| Compound | Space group | Method | Remark | Result | measured |
|---|---|---|---|---|---|
| cesium triiodogermanate | P212121 | r2SCAN | - | formation energy -0.92 eV/atom | - |
| Rb2MgBr4 | I4/mmm | HSE06 | - | theoretical electronic band gap 5.04 eV | - |
| Cr2MnGe | Ama2 | r2SCAN | - | volume per atom 13.6 A^3/atom | - |
| Ni2Sc2Te5 | P21/m | r2SCAN+rVV10 | - | formation energy -0.82 eV/atom | - |
| Cs2V2As2S | Cmmm | r2SCAN+rVV10 | - | formation energy -0.70 eV/atom | - |
| Y2CuFeO5 | Pnma | r2SCAN+U | - | shear elastic modulus 44 GPa; tensile modulus 118 GPa | - |
| PtTi4N3 | P-6m2 | r2SCAN | - | formation energy -1.62 eV/atom | - |
| RbCuPdF5 | Imma | r2SCAN+U | - | crystal density 4.69 g/cc; formation energy ΔE_cp relative to the most competing phases 15 meV/atom | - |
| Sr2Mn2NCl5 | P-421m | r2SCANh | - | theoretical electronic band gap 1.75 eV | - |
| Cs3Ca7Cl2F15 | Cmmm | r2SCAN | - | magnetic moment per atom 0.00 μ_B/atom | - |
| Co2MnGe | Fm-3m | r2SCAN | - | theoretical electronic band gap 0.00 eV | band gap = 0 eV (L21 Heusler, metallic, no gap) |
| Li3NiMnAlMo2O8 | C222 | r2SCAN+U | - | incompressibility 155 GPa | - |
| RuSiO4 | I41md | r2SCAN | - | incompressibility 283 GPa | - |
| ZnZrTe3 | Pnma | r2SCAN+rVV10 | - | formation energy -0.80 eV/atom | - |
| BiPtO4 | R-3m | r2SCAN+rVV10 | - | volume per atom 12.0 A^3/atom | - |
| Ti12W16C19 | R3m | r2SCAN | - | magnetic moment per atom 0.00 μ_B/atom | - |
| corundum (aluminum(III) oxide) | - | diffusion Monte Carlo on cohesion (with LDA's fixed nodes, against r2SCAN+rVV10) | - | DMC correction to the cohesive energy -0.10 eV/atom | - |
| NiCr2S4(40-1) slab | C2/m | r2SCAN | - | surface energy 0.78 J m⁻² | - |
| CoPt3 | P63/mmc | r2SCAN | the magnetic order is undecided | magnetic moment per atom 0.81 μ_B/atom | Co0.25Pt0.75 (Pm-3m): saturation moment per atom = 0.61 μB |
| Ti2RuCu2 | I4/mmm | LDA | - | crystal density 8.29 g/cc; formation energy ΔE_cp relative to the most competing phases 13 meV/atom; density of states at the Fermi level 0.59 per eV per atom | - |
| NbSiO4 | C2 | r2SCAN+rVV10 | - | magnetic moment per atom 0.00 μ_B/atom | - |
| Ni2ZnB2 | Cmmm | HSE06 | - | theoretical electronic band gap 0.00 eV | - |
| ReNBr | Pmmn | HSE06 | - | theoretical electronic band gap 0.00 eV | - |
| Cu2Zn | Fm-3m | r2SCAN | - | formation energy -0.08 eV/atom | - |